Within PBEsol, FeCuLuBaO5 (P4mm, No. 99) (uniaxial strain ε = +1.5% along [110]) (remark: not the ground state) is found to have a magnetic moment of 0.5 μB/atom. Ni3Co (P-6m2, No. 187) (ε_biax = +1% in the (0001) plane) was studied in r2SCAN, where its magnetic moment equals 1.0 μB/atom. In experiments on unstrained Ni3Co (alloy, Fm-3m), the saturation moment per atom is 0.9625 μB (magnetic induction). Within r2SCAN, IrBa3O6 (C2/m, No. 12) (ε_biax = -1.2% in the (010) plane) is found to have a magnetic moment of 0.3 μB/atom. Within WC, AlFeRu2 (Fm-3m, No. 225) (up-up-down-down spin configuration) is found to have a magnetic moment of 0.0 μB/atom. Within PBEsol, R-phase bismuth ferrite (+2.25% shear, axes [1-100] and [0001]) is found to have a magnetic moment of 0.0 μB/atom. Experimentally, BiFeO3 (perovskite) has a saturation moment per atom of 0.01 μB (in a saturating field, 5 K, weak ferromagnetism of canted antiferromagnet, epitaxial film, SQUID magnetometry). Within SCAN, Ni6CoFeB4 (Amm2, No. 38) (at 12 gigapascals) is found to have a magnetic moment of 0.4 μB/atom. Within HSE06, CrCu2SiSe4 (Pmn2_1, No. 31) (ε_biax = +1.2% in the (100) plane) is found to have a magnetic moment of 0.5 μB/atom. Within r2SCAN, Sn3Au3CoIn2 (P3m1, No. 156) (lattice fixed to that of In2AgAu3Sn3) is found to have a magnetic moment of 0.2 μB/atom. Within MN15-L, PdCo (R-3m, No. 166) (at 9 gigapascals) is found to have a magnetic moment of 1.1 μB/atom. In the lab, PdCo (phase not stated) at ambient pressure shows a saturation moment per atom of 1.16 μB. Within v2-sregTM, Ba2MgRhO6 (Fm-3m) (remark: not the ground state) is found to have a magnetic moment of 0.3 μB/atom. Within LDA, Fe6BSi2 (P-62m, No. 189) is found to have a magnetic moment of 1.3 μB/atom. VHfS3Te (P3m1, No. 156) (ε_biax = -3% in the (0001) plane) was studied in HSE06 (remark: doubtful: the k-mesh, or the interpolation on it, may be too coarse), where its magnetic moment equals 0.2 μB/atom.